At the DFT-HSE06 level, VTi2GaO8 (space group Pc, No. 7) shows a calculated lowest direct bandgap of 3.35 eV and a calculated E_gap with SO coupling of 3.28 eV. At the DFT-HSE06 level, VSb2I2 (space group P-3m1) shows a calculated lowest direct bandgap of 1.75 eV. According to r2SCAN+rVV10, UMoO6 (space group C2/m) has a calculated lowest direct bandgap of 2.58 eV. According to DFT-HSE06, BeAgNaSiS4 (space group Pc, No. 7) has a calculated lowest direct bandgap of 4.30 eV. According to DFT-HSE06, molybdic anhydride (space group P2_12_12_1, No. 19) has a calculated lowest direct bandgap of 3.11 eV. Experimentally, MoO3 (orthorhombic alpha-MoO3, Pnma) has a smallest direct gap of 3.2 eV (nanostructure, diffuse reflectance spectroscopy). According to HSEsol, scheelite-type HfSiO4 (space group I41/a) has a calculated lowest direct bandgap of 6.88 eV, a calculated E_gap with SO coupling of 6.71 eV, a ρ of 7.89 g/cm^3 and an energy above the lowest-energy combination of other phases of 58 meV/atom. As measured, HfSiO4 (I41/a) has a density of 7.76 g/cm³ (scheelite type). As measured, HfSiO4 (amorphous) has a band gap of 6.0 eV. At the DFT-HSE06 level, B3AsO6 (space group C2, No. 5) shows a calculated lowest direct bandgap of 6.49 eV. According to DFT-HSE06, Li5W3O12H (space group P-1, No. 2) has a calculated lowest direct bandgap of 6.06 eV and a calculated E_gap with SO coupling of 6.02 eV. According to DFT-HSE06, silicon ditelluride (space group I-43m, No. 217) has a calculated lowest direct bandgap of 2.24 eV. According to DFT-HSE06, Cu2CdSnTe2S2 (space group Fmm2) has a calculated lowest direct bandgap of 0.56 eV and a calculated E_gap with SO coupling of 0.49 eV. According to DFT-HSE06, TlSbF6 (space group R-3) has a calculated lowest direct bandgap of 5.68 eV and a calculated E_gap with SO coupling of 5.41 eV. According to DFT-HSE06, TaKSe2 (space group P6_3/mmc, No. 194) has a calculated lowest direct bandgap of 1.40 eV and a calculated E_gap with SO coupling of 1.04 eV.